Calculated properties

Crystal	Space group	System	Method	Remark	Result	observed
MgHgSeS	R3m	N interstitial defect (N_i)	the study of a defect (r²SCAN+rVV10, against HSE06's band edges)	-	energy of formation of the defect with the Fermi energy at the gap centre, in the growth limit that favours it 3.61 eV; midgap interstitial formation energy E_form relative to the elemental phase 2.58 eV	-
hexagonal tantalum diboride	-	-	PBEsol	-	ΔH_f -0.72 eV/atom	formation enthalpy -209.3 kJ/mol (298 K)
NaSrYWO6	P2_1	-	HSE06	-	calculated direct band gap 4.51 eV; calculated SOC-corrected band gap 4.40 eV	-
CaScSb	I4/mmm	(001) surface	r2SCAN	-	adsorption energy of intact H2O (r²SCAN) -0.76 eV	-
BaLaCuTe3	Pnma	(100) surface	r²SCAN+rVV10	perhaps lowered by a distortion	surface energy per unit area 0.59 J m-2	-
bismuth oxyselenide (Bi2O2Se)	I4/mmm	-	r2SCAN	-	ΔH_f -1.05 eV/atom	formation enthalpy -438 kJ/mol (give or take 0.035, at 298 K, from decomposition pressures)
Sr23PbNb4O32 (strontium lead niobium oxide)	Cm	-	r2SCAN	-	highest magnetic moment on any atom 0.41 μB; magnetization 0.00 T; energetic preference for ferromagnetism over the lowest-lying alternative ordering -6 meV per magnetic atom	-
tristrontium silicate (Sr3SiO5)	I4/mcm	(101) facet	r2SCAN	-	surface energy per unit area 1.04 J m-2	-
Cs2CaH4 (cesium calcium hydride)	I4/mmm	-	r²SCAN+rVV10	-	atomic volume 22.7 Å³ per atom	-
Sb4(BO4)(PO4)3	Cm	-	HSE06	-	calculated direct band gap 1.45 eV	-
scandium monotelluride (ScTe)	P6_3/mmc	-	r2SCAN	-	ΔH_f -1.32 eV/atom	-
γ-indium monoselenide	R3m	-	the study of doping limits (r²SCAN+rVV10, against HSE06's band edges)	-	p-type Fermi-level pinning energy above the valence-band maximum -0.38 eV	-
Ni-Al compound Ni5Al3	Cmmm	-	r²SCAN, from the Fermi surface	-	average unscreened plasma frequency 4.08 eV	-
Zr-Al compound Zr5Al3	P6_3/mcm	-	r²SCAN+rVV10	-	density 5.39 g/cc; E_hull (compound itself excluded from the hull) 67 meV atom⁻¹; cohesive energy (E_coh) 5.53 eV/atom; DOS(E_F) 1.08 per eV per atom	Zr5Al3 (phase not stated): density 5.392 g/cm³ (X-ray density)
Ca16Al24Cr3O60(SeO4)	I-4	-	HSE06	-	calculated E_gap 4.29 eV	-
Nb-Ni compound Nb7Ni6	R-3m	-	PBEsol	-	ΔH_f -0.23 eV/atom	-
Cs3BiSe3 (cesium bismuth selenide)	P2_13	-	r2SCAN	-	magnetic moment per atom 0.00 Bohr magnetons per atom	-
MgGa2GeN4 (110) surface	I-42m	-	r²SCAN+rVV10	-	surface energy per unit area 2.19 J m-2	-
TiNb4C4 (titanium niobium carbide)	C2/m	-	r²SCAN, harmonic	-	minimum optical phonon frequency at q = 0 (r2SCAN, imaginary given as negative) 171 cm⁻¹; highest zone-centre mode frequency from r²SCAN, neglecting LO–TO splitting 701 cm⁻¹; lowest cell-doubling phonon frequency (r2SCAN, negative if imaginary) 95 cm⁻¹; frequency of the leading phonon instability in r²SCAN (negative, 0 if no mode is unstable) 0 cm⁻¹; maximum phonon energy ħω_max (r²SCAN) 701 cm⁻¹; average phonon frequency ⟨ω⟩ calculated with r2SCAN 397 cm⁻¹	-
rock-salt YN	Fm-3m	-	r2SCAN	-	density 5.82 g/cc; cohesive energy (E_coh) 6.41 eV/atom	density 5.887 g/cm³ (X-ray), cohesive energy 6.203 eV per atom (heats of formation)
orthorhombic lanthanum scandate (121) surface	-	-	r2SCAN	-	surface energy per unit area 1.25 J m-2	-
Nb4AlC2 (niobium aluminum carbide)	Cmcm	-	r2SCAN	-	elongation of the equilibrium crystal shape 1.01; ECS flatness 1.065; relative area of the most exposed facet family in the Wulff construction 41 %; average surface energy γ_avg of the Wulff particle 2.39 J m-2; E_form (5 nm NP) -0.278 eV/atom; Wadell sphericity of the Wulff polyhedron 0.92	-
SrCa4O5 (strontium calcium oxide)	C2/m	-	r2SCAN	-	surface V_O formation energy 6.20 eV	-
Sc6As5Te	C2/m	-	r2SCAN	-	density 5.02 g/cc; E_hull (compound itself excluded from the hull) 14 meV atom⁻¹; cohesive energy (E_coh) 4.97 eV/atom; DOS(E_F) 0.20 per eV per atom	-